## ordered Hf₀.₂₅Zr₀.₇₅S₂ (Pmm2, no. 25)
r²SCAN0 results
calculated band gap: 2.62 eV

## Li₂BiNbO₆ (R3, no. 146)
hybrid DFT (HSE06) results
calculated band gap: 2.65 eV

## zinc blende aluminum antimonide, (111) plane strained biaxially by +4.5%
PBE0 results
calculated band gap: 1.55 eV
experimental value: unstrained AlSb (zincblende, F-43m): band gap = 1.6 eV (0 K)

## willemite-II silicon nitride, (110) plane strained biaxially by -3%
HSE06@PBE results
calculated band gap: 5.30 eV
experimental value: unstrained Si3N4 (amorphous): band gap = 5.0 eV (approximate value)

## Hf₂TiS₆ (P3̄m1, no. 164)
rev-vdW-DF2 results
calculated band gap: 0.26 eV

## 2H-tungsten diselenide, (0001) plane strained biaxially by +1.2%
HSE06@PBE results
calculated band gap: 1.25 eV
experimental value: unstrained WSe2 (2H, P63/mmc): band gap = 1.2 eV (bulk, indirect)

## Sr₂HfRuO₆ (I4/m, no. 87), (001) plane strained biaxially by -1%
DFT (PBEsol) results
calculated band gap: 0.00 eV

## ZrSi₃O₈ (P3m1, no. 156)
DFT (PBEsol) results
calculated band gap: 4.62 eV

## WSSe (P3̄m1, no. 164)
GW (G0W0 from PBE) results
calculated band gap: 1.13 eV
experimental value: WSSe (P3m1): optical gap = 1.84 eV (film, 1 layer, photoluminescence band centre)

## Mo₃ReS₈ (Pmm2, no. 25), (010) plane strained biaxially by -4.5%
GFN1-xTB (tight binding) results
remark: doubtful: it relaxed to a cell whose proportions differ from the given one's by over 8%
calculated band gap: 0.00 eV

## PtSSe (C2/m), -1.5% uniaxial strain along [001]
PBE+D3(BJ) results
calculated band gap: 0.00 eV

## ordered SnS₀.₅Te₀.₅ (P4/mmm, no. 123), keeping the Ge₂STe lattice
DFT-LDA results
calculated band gap: 0.00 eV

## InGaZnO4 (Imma)
HSE06@PBE results
calculated band gap: 3.25 eV
experimental value: InGaZnO4 (R-3m): band gap = 3.27 eV (powder, optical gap)

## In2TeS (P21/m)
WC results
calculated band gap: 0.26 eV

## GeSb₂Se₄, 2D slab, under an in-plane biaxial strain of +4.8%
rev-vdW-DF2 results
calculated band gap: 0.00 eV

## GeTaCSn (Pmm2, no. 25), under an applied pressure of 15 GPa
DFT (PBE) results
calculated band gap: 0.00 eV

## tantalum pentoxide (Pmmn, no. 59), keeping the V₂O₅ lattice
r²SCANh results
calculated band gap: 3.92 eV
experimental value: unstrained Ta2O5 (phase not stated): band gap = 3.85 eV (crystalline)

## ordered Ge₀.₅Si₂.₅N₄ (Pm, no. 6)
GFN1-xTB (tight binding) results
calculated band gap: 3.91 eV

## hexagonal germanium dioxide
r²SCANh results
calculated band gap: 5.06 eV
experimental value: band gap = 6.6 eV (hexagonal, quartz type)

## ScGe2SbTe5 (P3m1), -2.4% biaxial strain in the (0001) plane, other dimensions held
B3LYP results
remark: doubtful: the step to a band edge, which was taken from another method's bands, may not hold here
calculated band gap: 1.07 eV

## GeC4Si3 (P3m1), at 5 GPa
DFT (PBE) results
calculated band gap: 1.18 eV

## BaCaTi2O6 (P4/mmm), -1% uniaxial strain along [110]
B3LYP results
calculated band gap: 3.55 eV

## Ti₃W₃C₅ (Cm, no. 8), ε_biax = +2.4% in the (001) plane, all other strains zero
DFT (PBEsol) results
calculated band gap: 0.00 eV

## YInO3 (R32)
hybrid DFT (HSE06) results
calculated band gap: 4.19 eV
experimental value: YInO3 (P63cm): band gap = 3.8 eV (powder, diffuse reflectance edge)